Simulation summary

Crystal; Space group; System; Theory; Result; measured
CoPd3; Pm-3m; at 4 GPa; WC; magnetic moment per atom 0.75 μ_B/atom; CoPd3 (alloy, Fm-3m) at ambient pressure: saturation moment per atom 0.85 μB (magnetic induction)
rhombohedral CdPbSTe; R3m, no. 160; cell parameters taken from CdHgSTe; PBEsol; conduction-band effective mass 0.43 m_0; -